First-principles data

compound; space group; case; method; remark; computed bandgap [eV]; expt.
Ca₂BiVO₆; I4/m, No. 87; -; PBE; -; 0.71; -
SnPtS₄; P3m1, No. 156; -; GW (G₀W₀@LDA); -; 1.26; -
Hf3ZrO8; Amm2; +3% uniaxial strain along [001]; PBEsol; -; 4.43; -
SiGe; R3̄m, No. 166; -; PBE; -; 0.38; Si0.5Ge0.5 (alloy, amorphous): optical gap 1.45 eV (film, hydrogenated a-Si,Ge:H, about 50 at.% Ge, glow discharge, Tauc plot)
K₂ClBr; R3̄m, No. 166; (0001)-plane biaxial strain: +1.6%; GW (G₀W₀@PBE); -; 7.19; -
ZrSeTe; -; two-dimensional crystal, uniaxial strain ε_yy = +2%, y in-plane and ⊥ shortest lattice vector; WC; -; 0.00; -
LiCl; P63mc; +4.5% shear strain between [0001] and [11-20]; r²SCAN; -; 6.61; unstrained LiCl (NaCl structure, Fm-3m): band gap 9.4 eV
Ti₂GaAl; Pmmm, No. 47; (001)-plane biaxial strain: +2%; LDA; -; 0.00; -
RbO₃Br; R3m, No. 160; -; GW (G₀W₀@PBE); -; 6.19; -
AlCu; R3̄m, No. 166; (0001)-plane biaxial strain: -1%; PBE; -; 0.00; unstrained AlCu (body-centered orthorhombic): band gap 0 eV (metallic, no gap)
WTe₂; -; two-dimensional crystal; r²SCAN; -; 1.11; -
WReO6; P4/mmm; on the lattice of WMoO6; revPBE; -; 0.00; -
Ba₄ZrSnO₈; C2/m, No. 12; -; PBE; -; 3.56; -
Pt2Cd3Sn; R3m; -; PBE; -; 0.00; -
pyrite-type PtAs₂; -; -; PBE; doubtful: the gap is so narrow that the bands may be crossed or inverted; 0.05; band gap 0.8 eV (thermal gap)
Ba₂BiTaO₆; R3̄, No. 148; (0001)-plane biaxial strain: +1%; PBE; -; 2.58; Ba2BiTaO6 (R-3): band gap 3.2 eV (film, 40 nm, optical absorption)
Cs₂LiInCl₆; P4/mmm, No. 123; -; r²SCAN; -; 1.46; -
wurtzite ZnS; P6₃mc, No. 186; -; PBE+D3(BJ); -; 2.24; band gap 3.91 eV (2H, 2 K, gap at Gamma)
ZrPb2O6; C222; at 1.5 GPa; PBE0@PBE; -; 4.05; -
GaAl₄As₅; Imm2, No. 44; -; HSE06@PBE; -; 2.07; -
AuIn; Pm3̄m, No. 221; -; r²SCAN; -; 0.00; AuIn (phase not stated): band gap 0 eV (a metal, no gap)
27R-SiC; -; -; HSE06; -; 2.95; SiC (phase not stated): band gap 3.26 eV
Ga₂BAs₃; Imm2, No. 44; (010)-plane biaxial strain: -2%; HSE06@PBE; -; 1.00; -
ScGa₂N₃; P3m1, No. 156; -; GW (G₀W₀@PBE); -; 3.02; -